First-principles data

1. CsCdAuS2 (space group Cmme), on the r2SCAN+rVV10 structure: HISS theoretical VBM–CBM gap 3.4 eV; vs measured: CsCdAuS2 (phase not stated): band gap = 3.0 eV
2. MnV2O4 (space group Fd-3m): B3LYP theoretical VBM–CBM gap 2.7 eV
3. Cs$_2$Hg$_3$I$_8$ (space group Cm), at the r2SCAN+rVV10 geometry: B3LYP (remark: it relaxed far from the starting structure) theoretical VBM–CBM gap 2.9 eV
4. β-SrCN$_2$ (space group R-3m), at the r2SCAN geometry: r²SCAN with spin-orbit coupling theoretical VBM–CBM gap 3.5 eV
5. B-type Sm$_2$O$_3$: DFT (LDA) (remark: 4f levels left out) theoretical VBM–CBM gap 3.7 eV; vs measured: Sm2O3 (B-form, C2/m): optical gap = 5.04 eV (film, 298 K, UV absorption edge)
6. AlSb, at the r2SCAN+rVV10 geometry: G0W0@HSE06 theoretical VBM–CBM gap 2.1 eV; vs measured: band gap = 1.65 eV (zincblende)
7. CsSnI$_3$ (space group Pnma): BEEF-vdW (remark: it relaxed far from the starting structure) theoretical VBM–CBM gap 1.1 eV
8. cubic double perovskite Ba$_2$ZnWO$_6$, at the r2SCAN geometry: G0W0@r²SCAN, plus r²SCAN's shift by spin-orbit coupling theoretical VBM–CBM gap 4.8 eV
9. jacobsite (MnFe$_2$O$_4$), after r2SCAN+U structural relaxation: B3LYP theoretical VBM–CBM gap 1.6 eV; vs measured: MnFe2O4 (Fd-3m): optical gap = 1.5 eV (nanostructure, 6 nm, diffuse reflectance)
10. LiOH (space group P4/nmm): rVV10 theoretical VBM–CBM gap 4.0 eV
11. monoclinic MoO$_2$: PBE0 theoretical VBM–CBM gap 1.1 eV
12. NaVSi$_2$O$_6$ (space group C2/c): AM05 theoretical VBM–CBM gap 0.0 eV